At the SevenNet-l3i5 (machine-learned potential) level, tetragonal CuAl3As2Te2 in No. 115 (remark: without LO-TO splitting) shows a top optical phonon of 351 cm-1.

At the PET-OMat-S (machine-learned potential) level, trigonal Ag2CuAl3 in No. 164 (remark: without LO-TO splitting) shows a top optical phonon of 256 cm-1.

According to PET-MAD-S 1.6 (machine-learned potential), tetragonal RhPd2In3 in No. 123 (remark: without LO-TO splitting) has a top optical phonon of 166 cm-1.

According to PET-OMat-S (machine-learned potential), monoclinic Ca3CoC4 in No. 12 (under biaxial strain of +0.5% in the (100) plane) (remark: doubtful: it relaxed to a cell whose proportions differ from the given one's by over 8%; without LO-TO splitting) has a top optical phonon of 1633 cm-1.

According to PET-OMat-S (machine-learned potential), tetragonal Y2PdAg in No. 123 (under biaxial strain of -1% in the (110) plane) (remark: without LO-TO splitting) has a top optical phonon of 159 cm-1.

At the PBEsol level, tetragonal Au2ZnGeS4 in No. 121 (remark: without LO-TO splitting) shows a top optical phonon of 345 cm-1.

According to r2SCAN, monoclinic AgTl2TaO4 in No. 8 (cell parameters taken from KTl2TaO4) (remark: without LO-TO splitting) has a top optical phonon of 814 cm-1.

At the PET-MAD-S 1.6 (machine-learned potential) level, gamma TiAl (-3% strain applied along the [001] axis) (remark: without LO-TO splitting) shows a top optical phonon of 344 cm-1.

At the PET-OMAD-S+D3(BJ) (machine-learned potential) level, Bi2Sb2S3Se3 in R3m (remark: without LO-TO splitting) shows a top optical phonon of 272 cm-1.

According to vdW-DF2, tetragonal MgZnSn2As4 in No. 82 (remark: without LO-TO splitting) has a top optical phonon of 274 cm-1.

According to r2SCAN, monoclinic Li2PbI4 in No. 12 (remark: without LO-TO splitting) has a top optical phonon of 305 cm-1.

At the SevenNet-0 (machine-learned potential) level, tetragonal Pd5Ag2Cu in No. 139 (remark: without LO-TO splitting) shows a top optical phonon of 202 cm-1.

According to PET-OMat-S (machine-learned potential), Zr2GaP in Cmcm (remark: without LO-TO splitting) has a top optical phonon of 390 cm-1.

At the PBEsol level, rhombohedral MgSe in No. 160 (remark: without LO-TO splitting) shows a top optical phonon of 316 cm-1.

At the PBEsol level, orthorhombic Hf2PtPd in No. 38 (remark: without LO-TO splitting) shows a top optical phonon of 175 cm-1.

At the r2SCAN+D3(BJ) level, 3R-NbS2 (under biaxial strain of +1% in the (0001) plane) (remark: without LO-TO splitting) shows a top optical phonon of 389 cm-1. Measurements on unstrained NbS2 (3-layer polytype, R3m) find a highest zone-centre phonon of 450 cm⁻¹ (Raman spectroscopy).